{"formula": "InAlSb2", "sg": "Cm", "xc": "PBEsol", "calculated energy gap [eV]": 0.48}
{"formula": "SnGe3SSe3", "sg": "Pm", "xc": "HSE06@PBE", "calculated energy gap [eV]": 1.13}
{"formula": "VSnSe4", "sg": "P3m1", "xc": "r2SCAN", "calculated energy gap [eV]": 0.00}
{"formula": "TiO2", "sg": "P6222", "xc": "SCAN", "calculated energy gap [eV]": 3.85, "lab value": "TiO2 (phase not stated): band gap = 3.2 eV"}
{"formula": "Ge3Si", "sg": "R3m", "xc": "PBE", "calculated energy gap [eV]": 0.36}
{"formula": "GaAl2PAs2", "sg": "P3m1", "case": "+1% uniaxial strain along [0001]", "xc": "HSE06@PBE", "calculated energy gap [eV]": 1.90}
{"formula": "CaCuP", "sg": "P63/mmc", "case": "-0.75% biaxial strain in the (0001) plane", "xc": "PBEsol", "calculated energy gap [eV]": 0.00, "lab value": "CaCuP (hexagonal, planar Cu-P sheets, P63/mmc): band gap = 0.9 eV (film, optical transmission and reflection)"}
{"formula": "PtTe2", "case": "isolated sheet", "xc": "HSE06@PBE", "calculated energy gap [eV]": 1.06}